[DFT-PBEsol] Na2AgAuS2 (No. 15): volume = 22.5 Å³ per atom
[r²SCAN+U] AcScO3 (Pnma), no spin: density = 7.64 g/cm³
[DFT (r2SCAN)] Cr2Be3Si (No. 63): bulk modulus = 121 GPa
[DFT (r2SCAN)] brannerite-type cobalt(II) metavanadate: volume = 11.2 Å³ per atom [measured: CoV2O6 (C2): volume 11.12 Å³/atom (diffraction)]
[r²SCAN+U] Mn3CrO8 (P1): computed band gap = 0.78 eV
[DFT (r2SCAN)] NaIr2Si2 (No. 139): net magnetic moment = 0.00 μB per atom
[vdW-DF-cx] Bi2HfO4Se (No. 123): formation energy = -1.96 eV per atom
[hybrid DFT (HSE06)] Cd(NH2)I (No. 25): computed least direct gap = 2.61 eV
[hybrid DFT (HSE06)] NaZnAlAs2 (No. 156): computed least direct gap = 1.37 eV
[DFT (r2SCAN)] LiCu2P (P-3m1): computed band gap = 0.00 eV
[DFT (r2SCAN)] Cs2TlFeF6 (No. 225): net magnetic moment = 0.00 μB per atom
[PBEsol+DMFT at 600 K with a fixed double counting, paramagnetic] L21 Co2HfSi, double counting: fixed, kelvin: 600: paramagnet's gap by DMFT = 0.0 eV, mass enhancement by DMFT = 1.9, electronic heat capacity coefficient γ by DMFT, per formula unit = 21.3 mJ/(mol K²), paramagnet's largest lasting local moment along one axis by DMFT = 0.5 μB, largest instantaneous local moment along one axis by DMFT = 1.43 μB